Computed values

rutile chromium dioxide
functional: r2SCAN
shear modulus of elasticity: 125 GPa
Young's modulus of elasticity: 321 GPa

ZnBe₃Te₄ (R3m, rhombohedral)
functional: r2SCAN+rVV10
shear modulus of elasticity: 37 GPa
Young's modulus of elasticity: 91 GPa

Na2Si2O5 (P2/c)
functional: r2SCAN
shear modulus of elasticity: 26 GPa
Young's modulus of elasticity: 68 GPa
experimental value: Na2Si2O5 (amorphous): shear modulus 22.9 GPa, Young's modulus 60.3 GPa

Ru7RhGe12 (P21212)
functional: r2SCAN
shear modulus of elasticity: 88 GPa
Young's modulus of elasticity: 228 GPa

Ir₂Ge₅ (C2/c, monoclinic)
functional: r2SCAN
shear modulus of elasticity: 65 GPa
Young's modulus of elasticity: 171 GPa

InSn₂(PO₄)₂F₅ (P2₁/c, monoclinic)
functional: r2SCAN
shear modulus of elasticity: 39 GPa
Young's modulus of elasticity: 95 GPa

tin monosulfide (P2/c, monoclinic)
functional: r2SCAN+rVV10
shear modulus of elasticity: 13 GPa
Young's modulus of elasticity: 33 GPa
experimental value: SnS (Pnma): shear modulus 23.1 GPa (at room temperature, from the speeds of sound, on a sintered polycrystal), Young's modulus 39.6 GPa (ultrasonic pulse echo)

Ta3Ru (Fm-3m)
functional: r2SCAN
shear modulus of elasticity: 85 GPa
Young's modulus of elasticity: 229 GPa

Sc₄CoRu₃ (I4/mmm, tetragonal)
functional: r2SCAN
shear modulus of elasticity: 59 GPa
Young's modulus of elasticity: 154 GPa

La2SnO2S3 (Pnma)
functional: r2SCAN+rVV10
shear modulus of elasticity: 40 GPa
Young's modulus of elasticity: 101 GPa

MgNb12PbSi4C6 (P-6)
functional: r2SCAN
shear modulus of elasticity: 94 GPa
Young's modulus of elasticity: 242 GPa

Co15Ge2Si3 (P4/mmm)
functional: r2SCAN
shear modulus of elasticity: 96 GPa
Young's modulus of elasticity: 248 GPa